First-principles data

1. half-Heusler NiScSb [F-43m]: HSE calculated band gap 0.39 eV; vs experiment: band gap 0.38 eV (Arrhenius fit of resistivity)
2. Ni4Cu3LaO12 [Im-3], neutral O vacancy: r²SCAN change of the net moment by a vacancy 0.00 μB
3. Mo2ScO6(100) slab [P4_2/mnm]: r²SCAN surface energy 0.79 J/m2
4. AlRu4Si3 [I4/mmm]: r²SCAN net moment 0.00 μB/atom
5. Sc5Sb3S [P6_3/mcm]: r²SCAN shear modulus 53 GPa, Young's modulus 133 GPa
6. ZnInON [P3m1]: r²SCAN+rVV10 shear modulus 46 GPa, Young's modulus 124 GPa
7. Pt2MgSc3 [Pmc2_1]: r²SCAN volume 20.0 Å³/atom
8. EuGeBr [P-3m1]: r²SCAN+rVV10 density 5.92 g/cm³, energy above competing phases 56 meV/atom, cohesive energy 4.07 eV/atom, states at Fermi level 0.22 per eV per atom
9. cassiterite (tin dioxide): HSE06 (on a learned potential's structures, which DFT didn't relax again where its forces were small, with any size correction from that potential's own relaxations, and in HSE06's lattice) migration barrier for O by vacancies along the easiest path, by HSE06 1.43 eV
10. CaNi4Zn [Cmmm]: r²SCAN+rVV10 net moment 0.00 μB/atom
11. Sc5Si4 [P41212]: r²SCAN net moment 0.00 μB/atom
12. Ag3La20KS32(102) slab [I-4]: r²SCAN surface energy 0.68 J/m2